DFT results

compound & symmetry & system & functional & remark & volume [Å³ per atom] & measured \\
\hline
trigonal GaInAsSb & #156 & - & PBEsol & - & 28.3 & - \\
monoclinic Sn6Ag2AuPd & #3 & - & r2SCAN & - & 23.4 & - \\
VCr2GaB4 & Pmmm & - & PBEsol & - & 8.7 & - \\
orthorhombic NiMnSeS & #25 & +1% uniaxial strain along [010] & r²SCAN+rVV10 & - & 17.2 & - \\
orthorhombic AlWO4 & #65 & +1.5% biaxial strain in the (001) plane & r²SCAN-L & - & 10.2 & unstrained AlWO4 (C2/m): volume 9.78 Å³/atom (diffraction) \\
rhombohedral Pd2LaIn & #166 & - & PBEsol & - & 21.5 & Pd2LaIn (P63/mmc): volume 21.84 Å³/atom (293 K, diffraction) \\
hexagonal NiMg2 & - & - & EAM (force field) & doubtful: it relaxed to a cell whose proportions differ from the given one's by over 8% & 19.2 & volume 17.25 Å³/atom (diffraction) \\
monoclinic AsOFCl2 & #14 & - & rev-vdW-DF2 & - & 22.8 & - \\